Simulation summary

Task: estimate the PBEsol result for GaN₂Sc (P3m1, #156).
Answer: average ε_∞ 6.695

Q: What does PBE give for 4H-CSi?
A: The average ε_∞ is 7.034.
In the lab, it shows an electronic permittivity of 6.56 (4-layer polytype, in the basal plane, long-wavelength limit of Cauchy fit to measured indices).

Task: estimate the PBE result for Al₃InN₄ (Pm-3m, #221) (P = 6 GPa).
Answer: average ε_∞ 5.828

Task: estimate the LDA result for ClLi₄N (R-3m, #166) (-3% isotropic strain within the (0001) plane).
Answer: average ε_∞ 4.129

Task: estimate the PBEsol result for MgO₄Zn₃ (P3m1, #156) (remark: doubtful).
Answer: average ε_∞ 4.529 and zero-frequency electronic refractive index (directional average) 2.128

Q: What does PBEsol give for BaHf₂O₆Sr (Imm2, #44) (P = 5 GPa)?
A: The average ε_∞ is 4.639 and the zero-frequency electronic refractive index (directional average) is 2.154.

Task: estimate the PBEsol result for O₄SiTi (Cmmm, #65) (remark: doubtful).
Answer: average ε_∞ 5.744 and zero-frequency electronic refractive index (directional average) 2.397

Task: estimate the PBEsol result for NaCl-type BaS.
Answer: average ε_∞ 4.989, zero-frequency electronic refractive index (directional average) 2.234 and n_e − n_o 0.000
Experiment gives it an electronic permittivity of 4.5 (rock-salt) and a refractive index of 2.155 (B1, rock salt, at 589 nm).